DFT results

- YSc3Al2N6 (space group C2/m): r2SCAN calculated largest E_g near the Fermi energy 0.775 eV, calculated occupied-unoccupied gap 0.775 eV
- Si2SSe3 (space group Cm): r2SCAN+D3(BJ)-ATM calculated largest E_g near the Fermi energy 2.301 eV, calculated occupied-unoccupied gap 2.301 eV
- LiO (lithium peroxide) (space group C2/m): mTASK calculated largest E_g near the Fermi energy 5.111 eV, calculated occupied-unoccupied gap 5.111 eV; vs experimental value: LiO (P63/mmc): optical gap 3.0 eV (powder, 295 K, UV/Vis diffuse reflectance)
- akimotoite (magnesium metasilicate) (space group R-3), iron substitutional on silicon, 25% Fe: PBEsol calculated largest E_g near the Fermi energy 1.773 eV, calculated occupied-unoccupied gap 0.032 eV; vs experimental value: undoped MgSiO3 (enstatite, Pbca): band gap 8.8 eV (300 K, normal-incidence specular reflectance)
- MgPdF6 (space group R-3): r2SCANh calculated largest E_g near the Fermi energy 3.511 eV, calculated occupied-unoccupied gap 3.511 eV
- Sc5In3N8 (space group Cmmm), neutral Sc-on-In antisite (site 3 of 3), 32-atom cell: HSE06 calculated largest E_g near the Fermi energy 1.729 eV, calculated occupied-unoccupied gap 1.729 eV
- Sr3Hf2O7 (space group Ccce): r2SCAN+D3(BJ) calculated largest E_g near the Fermi energy 4.813 eV, calculated occupied-unoccupied gap 4.813 eV
- tetragonal calcium tungstate: mTASK calculated largest E_g near the Fermi energy 5.528 eV, calculated occupied-unoccupied gap 5.528 eV
- GaAl7N4P4 (space group Cm), neutral Ga-on-Al antisite (site 1 of 7), 48-atom cell: PBEsol0 calculated largest E_g near the Fermi energy 0.834 eV, calculated occupied-unoccupied gap 0.834 eV
- wurtzite-kesterite Ag2ZnSiS4, tellurium substitutional on sulfur (site 4 of 4), 1 in 16: HSE06 calculated largest E_g near the Fermi energy 2.660 eV, calculated occupied-unoccupied gap 2.660 eV; vs experimental value: undoped Ag2ZnSiS4 (monoclinic, Pc): band gap 3.28 eV (direct)
- Zn3AsCl3 (space group Pm), neutral zinc vacancy defect (site 2 of 3), 28-atom cell: GW (G0W0@HSE06) calculated largest E_g near the Fermi energy 2.973 eV, calculated occupied-unoccupied gap 2.973 eV
- NaMnO4 (sodium permanganate) (space group P21/c), neutral oxygen vacancy defect (site 4 of 4), 24-atom cell: B3LYP (remark: doubtful) calculated largest E_g near the Fermi energy 2.246 eV
- scheelite zirconium germanate, tin substitutional on germanium, 1 in 4: DD-r2SCANH calculated largest E_g near the Fermi energy 6.655 eV, calculated occupied-unoccupied gap 6.655 eV
- ZnC4H2O4 (space group C2/c), P substituting for C (next to 1 H), 12.5% P: PBEsol calculated largest E_g near the Fermi energy 1.278 eV, calculated occupied-unoccupied gap 0.511 eV
- Hf4S2Se5Te (space group Pm): GW (G0W0@r2SCAN) calculated largest E_g near the Fermi energy 0.619 eV, calculated occupied-unoccupied gap 0.619 eV
- Ca2Ga2O5 (space group Ima2), cadmium substitutional on gallium (4-fold site), 25% Cd: PBE0-1/3 (remark: doubtful: the run may have ended in a false, metastable or unconverged electronic or spin state) calculated largest E_g near the Fermi energy 3.300 eV, calculated occupied-unoccupied gap 0.000 eV
- CsRbMg2Sb2 (space group P4mm), silver substitutional on magnesium, 1 in 16: HSE06 calculated largest E_g near the Fermi energy 1.387 eV, calculated occupied-unoccupied gap 0.000 eV
- AgC4N3 (silver tricyanomethanide) (space group Cm), magnesium substitutional on silver, 1 in 4: rev-vdW-DF2 (remark: doubtful: it relaxed to a cell whose proportions differ from the given one's by over 8%) calculated largest E_g near the Fermi energy 2.051 eV, calculated occupied-unoccupied gap 0.000 eV
- AgBC4N4 (silver tetracyanoborate) (space group P-43m), chlorine substitutional on silver, 1 in 4: HSE06 calculated largest E_g near the Fermi energy 4.553 eV, calculated occupied-unoccupied gap 4.553 eV
- WZ aluminum arsenide: HSE06 calculated largest E_g near the Fermi energy 2.447 eV, calculated occupied-unoccupied gap 2.447 eV; vs experimental value: AlAs (F-43m): band gap 2.17 eV (300 K, indirect)
- BaYAgSSe2 (space group Cmcm): r2SCAN+D3(BJ) calculated largest E_g near the Fermi energy 1.727 eV, calculated occupied-unoccupied gap 1.727 eV
- InGa2AlAs4 (space group I-42m), germanium substitutional on gallium, 1 in 10: HSE06 calculated largest E_g near the Fermi energy 1.020 eV, calculated occupied-unoccupied gap 0.000 eV
- InGaAl2Sb4 (space group I-4), tin substitutional on indium, 1 in 5: HSE06 calculated largest E_g near the Fermi energy 1.088 eV, calculated occupied-unoccupied gap 0.000 eV
- Mo2S2SeTe, sheet: HSE06 calculated largest E_g near the Fermi energy 1.822 eV, calculated occupied-unoccupied gap 1.822 eV
- YSc2In3N6 (space group P4/mmm), neutral yttrium vacancy defect, 48-atom cell: HSE06 calculated largest E_g near the Fermi energy 1.527 eV, calculated occupied-unoccupied gap 0.000 eV, cell spin magnetic moment 1 Bohr magnetons, largest on-site spin moment 0.113 Bohr magnetons
- Na2PbMnBr6 (space group R3), neutral Na vacancy (site 2 of 2), 30-atom cell: PBEsol calculated largest E_g near the Fermi energy 1.268 eV, calculated occupied-unoccupied gap 0.000 eV
- IrBiSe (space group P213): LDA calculated largest E_g near the Fermi energy 0.573 eV, calculated occupied-unoccupied gap 0.573 eV
- Ag2SiTe3 (space group Cm): PBEsol calculated largest E_g near the Fermi energy 0.458 eV, calculated occupied-unoccupied gap 0.458 eV
- S (sulfur) (space group P212121), neutral sulfur vacancy (site 2 of 4), 32-atom cell: r2SCAN+D3(BJ) calculated largest E_g near the Fermi energy 2.001 eV, calculated occupied-unoccupied gap 2.001 eV; vs experimental value: undoped S (Fddd): band gap 2.5 eV
- Pb8S6SeTe (space group P2/m), lithium substitutional on lead (site 3 of 4), 1 in 16: N12 calculated largest E_g near the Fermi energy 0.412 eV, calculated occupied-unoccupied gap 0.000 eV
- LiNbO3-type MgTiO3 (space group R3c), Mn substituting for Ti, 25% Mn: DD-RSH-CAM calculated largest E_g near the Fermi energy 5.112 eV, calculated occupied-unoccupied gap 5.112 eV, cell spin magnetic moment 3 Bohr magnetons, largest on-site spin moment 2.966 Bohr magnetons; vs experimental value: undoped MgTiO3 (geikielite, R-3): band gap 3.7 eV
- Cd2Zn5S6Se (space group R3m), neutral sulfur vacancy defect (site 5 of 6), 42-atom cell: SCAN0 calculated largest E_g near the Fermi energy 2.288 eV, calculated occupied-unoccupied gap 2.288 eV